Crystal & Symmetry & System & Theory & Result & measured \\
\hline
RuAl2 & I4/mmm & - & PET-OMat-S (machine-learned potential) & average volume per atom 14.0 Å3/atom & - \\
C₁₁H₁₅CuCl₂N₂O₂ & #1 & pressure: 1 GPa & HSE06+D3(BJ) & calculated band gap 1.50 eV & - \\
Pd12In2AlGa & I4/mmm & on the lattice of Ni12In2AlGa & DFT-PBEsol & mean nearest-neighbour distance 2.512 Å; mean bond length between the Pd site and its 12 nearest neighbours 2.550 Å & - \\
Au₅Sn & #155 & -1.5% isotropic strain within the (0001) plane & DFT-r2SCAN & average volume per atom 18.2 Å3/atom & unstrained Au5Sn (R32): volume = 17.88 Å³/atom (diffraction) \\
FrRb₂TaTe₄ & #121 & I222 ordering & DFT-HSE06 & unit-cell edge length c 8.925 Å; theoretical density 4.790 g/cc; mean nearest-neighbour distance 3.027 Å & - \\
Au₂CeSn₂ & #139 & - & DFT-r2SCAN & reflectivity R(λ = 589 nm) 56.73 %; refractive index at 589 nm 3.233; extinction coefficient k at 589 nm 3.459; refractive index at 193 nm 1.060; extinction coefficient k at 193 nm 1.879 & - \\
CGe₂Pb₃ & #115 & - & DFT-r2SCAN & average DOS within approximately ±0.4 eV of the Fermi level 0.236 states/eV per atom & - \\
CsPH & P1 & - & BEEF-vdW & average volume per atom 34.5 Å3/atom & - \\
NbPtAg3Pd & C2/m & - & DFT-PBEsol & calculated band gap 0.00 eV & - \\
AuPdSn₂ & #164 & pressure: 2 GPa & DFT-PBEsol & c13 95.52 GPa; c33 178.1 GPa; c44 53.81 GPa; ν_H 0.385; polycrystalline longitudinal sound velocity 3.789 km s⁻¹; polycrystalline shear wave velocity 1.637 km s⁻¹ & - \\
Co₂Cr₂O₈Zn & #4 & - & PBE+U & highest spin moment of any atom 2.660 μB & - \\
SnCd5Se3TeS2 & Cm & +1.5% shear strain between [010] and [100] & DFT-PBEsol & average DOS within approximately ±0.4 eV of the Fermi level 0.110 states/eV per atom; elastic strain energy 0.561 meV per atom; shear stress component 0.538 GPa & - \\